MgCdO2 (R-3m) by DFT-r2SCAN -> volume 11.2 Å³ per atom
B2BrI5 (Pm), at 2 GPa by optB88-vdW -> volume 30.9 Å³ per atom
PdAuZn (I4mm) by DFT-r2SCAN -> volume 15.2 Å³ per atom
CsAgZnSe2 (I-4m2) by rMS-RPBEl -> volume 28.7 Å³ per atom
MgAl2Se4 (I-42m) by r2SCAN+D3(BJ) -> volume 24.8 Å³ per atom
TaNbMoPd (F-43m) by MACE-MPA-0 (machine-learned potential) -> volume 16.6 Å³ per atom
TaPtSe3Te (Cm), -3.6% biaxial strain in the (100) plane by vdW-DF-cx -> volume 22.5 Å³ per atom
BeZnS2 (P-4m2) by DFT-r2SCAN -> volume 16.9 Å³ per atom
Bi3AsTe6 (R3m) by r2SCAN+D3(BJ) -> volume 33.1 Å³ per atom
ZrTiNi2Ge4 (P4mm) by MACE-MPA-0 (machine-learned potential) -> volume 15.6 Å³ per atom
YRu2Ge2 (I4/mmm) by DFT-PBEsol -> volume 17.3 Å³ per atom [measured: volume = 17.56 Å³/atom (diffraction)]
CaHfIrAl (F-43m) by SCAN -> volume 17.5 Å³ per atom